First-principles data

[HSE06] Ag [Fm-3m], -1.5% biaxial strain in the (110) plane: cell volume per atom = 18 Å^3/atom [measured: unstrained Ag (Fm-3m): volume 16.87 Å³/atom (diffraction)]